Simulation summary

BaTi₄O₉ (barium tetratitanate) in P4/n, tetragonal by r2SCAN, harmonic -> min ω_opt(Γ) (r2SCAN, < 0 if imaginary) 68 cm^-1, highest zone-centre mode frequency from r²SCAN, neglecting LO–TO splitting 1011 cm^-1, softest cell-doubling zone-boundary phonon in r2SCAN (imaginary frequencies given as negative) -27 cm^-1, r2SCAN imaginary soft-mode frequency (most negative value, 0 if none) -27 cm^-1, maximum phonon frequency (r2SCAN) 1048 cm^-1; vs measured: BaTi4O9 (Pmmn): highest zone-centre phonon = 847 cm⁻¹ (polycrystal, 295 K, Raman)
Sn₂SrO₃ in P2₁/c, monoclinic, temperature: 300 by Boltzmann equation in r2SCAN+rVV10 -> lattice thermal conductivity (κ_xx + κ_yy + κ_zz)/3 at 300 K (r2SCAN, BTE) 3.41 W/mK, lattice thermal conductivity along the least conductive direction at 300 K (BTE, r2SCAN) 1.16 W/mK, ratio of largest to smallest principal lattice thermal conductivity at 300 K from the phonon Boltzmann equation at the r²SCAN level 4.77, mean phonon Γ/ω at 300 K (r2SCAN BTE) 1.80 %, fraction of the phonon thermal conductivity carried by interband tunneling at 300 K (r2SCAN BTE) 8.00 %
double perovskite MnNiTb₂O₆ by r2SCAN+U -> bulk elastic modulus 196 GPa
Ga₂HgGeAs₄ in I-42m, tetragonal by HSE06 -> computed smallest valence-to-conduction band separation at the same k-point 0.55 eV, computed E_g^SOC 0.41 eV
TeSe in P1, triclinic by rev-vdW-DF2 -> V/N 29 Å3/atom
RaZr6O13 in P-1 by r2SCANh, of the electrons alone, at long wavelengths -> Δn 0.062, optical refractive index 2.021
SmAlO3 in Pnma, (121) surface by r2SCAN (remark: 4f levels left out) -> E_vac − E_VBM 6.7 eV
ScRbO₂ in P6₃/mmc, hexagonal by r2SCANh -> static dielectric constant ε_0 16
Cd₂MgTe₃ in Cc, monoclinic by r2SCAN with the gap of HSE06, with independent particles -> highest principal refractive index n_max (λ → ∞) 2.52, effective single-oscillator energy 4.8 eV
CrIn₃O₆ in R-3, rhombohedral by Boltzmann equation in r2SCAN+U -> coherence fraction κ_C/κ_L at 300 K (r2SCAN+U, BTE) 2.97 %, mean relative phonon linewidth at 300 K (BTE, r2SCAN+U) 1.40 %
Ti₃HgN₂ in P6₃/mmc, hexagonal by r2SCAN -> second-largest principal plasma energy ħω_p as a fraction of the largest 1, solar absorptance of a flat surface 40 %, daylight transmittance at a film thickness of 10 nm 25 %, LSPR quality factor −ε′/ε″ (λ = 633 nm) 0.23, reflectivity R(λ = 633 nm) 59 %, 633 nm reflectivity contrast between light polarizations 1 points
Sb₃AsS₆ in Pmc2₁, orthorhombic by r2SCAN+rVV10 with independent particles and HSE06's gap -> difference in optical absorption threshold between polarizations 0.14 eV, electronic contribution to the relative permittivity at the independent-particle level 11.64, α(589 nm) 12.28 per μm